DFT results

## GaAuV [#129]
r2SCAN meta-GGA results
volume dependence of the magnetic moment, ∂ln m/∂ln V: 4.51
bulk modulus −V(∂P/∂V): 116 GPa

## RhLaBa₂ [#129]
r2SCAN meta-GGA results
volume dependence of the magnetic moment, ∂ln m/∂ln V: 0.73
bulk modulus −V(∂P/∂V): 17.8 GPa

## La2RuSi2 [C2/m]
r2SCAN meta-GGA results
volume dependence of the magnetic moment, ∂ln m/∂ln V: 2.83
bulk modulus −V(∂P/∂V): 63.8 GPa

## BaSr2Al [P4mm]
r2SCAN meta-GGA results
volume dependence of the magnetic moment, ∂ln m/∂ln V: -0.22
bulk modulus −V(∂P/∂V): 15.8 GPa

## Mn₅Ti₄Hf [#123]
r2SCAN meta-GGA results
volume dependence of the magnetic moment, ∂ln m/∂ln V: 2.80
bulk modulus −V(∂P/∂V): 78.2 GPa

## Al₃Fe₄V₂ [#164]
r2SCAN meta-GGA results
volume dependence of the magnetic moment, ∂ln m/∂ln V: 2.54
bulk modulus −V(∂P/∂V): 144 GPa

## Pd₂IrLa₈ [#12]
r2SCAN meta-GGA results
volume dependence of the magnetic moment, ∂ln m/∂ln V: 1.59
bulk modulus −V(∂P/∂V): 29.4 GPa

## Ga₂MnCr₃ [#99]
r2SCAN meta-GGA results
volume dependence of the magnetic moment, ∂ln m/∂ln V: 1.25
bulk modulus −V(∂P/∂V): 89.4 GPa

## Al₂Ni₉Ti [#123]
r2SCAN meta-GGA results
volume dependence of the magnetic moment, ∂ln m/∂ln V: 1.30
bulk modulus −V(∂P/∂V): 206 GPa

## Ru₂VTi₃ [#123]
r2SCAN meta-GGA results
volume dependence of the magnetic moment, ∂ln m/∂ln V: 1.89
bulk modulus −V(∂P/∂V): 179 GPa

## AgSc₂C [#166]
r2SCAN meta-GGA results
volume dependence of the magnetic moment, ∂ln m/∂ln V: 1.43
bulk modulus −V(∂P/∂V): 85.8 GPa

## Co₁₂Mn₅Y₂ [#166]
r2SCAN meta-GGA results
volume dependence of the magnetic moment, ∂ln m/∂ln V: 0.53
bulk modulus −V(∂P/∂V): 136 GPa

## InCo₈Zr₃ [#156]
r2SCAN meta-GGA results
volume dependence of the magnetic moment, ∂ln m/∂ln V: 1.44
bulk modulus −V(∂P/∂V): 153 GPa

## Ni₉CaSr₂ [#166]
r2SCAN meta-GGA results
volume dependence of the magnetic moment, ∂ln m/∂ln V: 1.32
bulk modulus −V(∂P/∂V): 102 GPa

## RuSrO₃ [#15]
r2SCAN meta-GGA results
volume dependence of the magnetic moment, ∂ln m/∂ln V: 0.18
bulk modulus −V(∂P/∂V): 109 GPa
experimental value: RuSrO3 (orthorhombic perovskite, Pnma): bulk modulus 192 GPa (powder, 300 K, high-pressure XRD equation of state)

## Rh₂MnZr₃ [#123]
r2SCAN meta-GGA results
volume dependence of the magnetic moment, ∂ln m/∂ln V: 1.36
bulk modulus −V(∂P/∂V): 132 GPa

## Pt₂Co₂GeSi [#99]
r2SCAN meta-GGA results
volume dependence of the magnetic moment, ∂ln m/∂ln V: 2.09
bulk modulus −V(∂P/∂V): 205 GPa

## CoMn₃ [#2]
r2SCAN meta-GGA results
volume dependence of the magnetic moment, ∂ln m/∂ln V: 0.75
bulk modulus −V(∂P/∂V): 104 GPa

## TiFe2Pt8 [C2/m]
r2SCAN meta-GGA results
volume dependence of the magnetic moment, ∂ln m/∂ln V: 0.56
bulk modulus −V(∂P/∂V): 235 GPa

## Ga₄Ir₃Co [#139]
r2SCAN meta-GGA results
volume dependence of the magnetic moment, ∂ln m/∂ln V: 1.37
bulk modulus −V(∂P/∂V): 219 GPa

## PtPdFe₂ [#65]
r2SCAN meta-GGA results
volume dependence of the magnetic moment, ∂ln m/∂ln V: 0.32
bulk modulus −V(∂P/∂V): 199 GPa

## Pt₅WV₄ [#123]
r2SCAN meta-GGA results
volume dependence of the magnetic moment, ∂ln m/∂ln V: 4.30
bulk modulus −V(∂P/∂V): 220 GPa

## Ga₄Ni₉Mn₃ [#123]
r2SCAN meta-GGA results
volume dependence of the magnetic moment, ∂ln m/∂ln V: 0.52
bulk modulus −V(∂P/∂V): 175 GPa

## Ir₂FeMn [#123]
r2SCAN meta-GGA results
volume dependence of the magnetic moment, ∂ln m/∂ln V: 0.95
bulk modulus −V(∂P/∂V): 232 GPa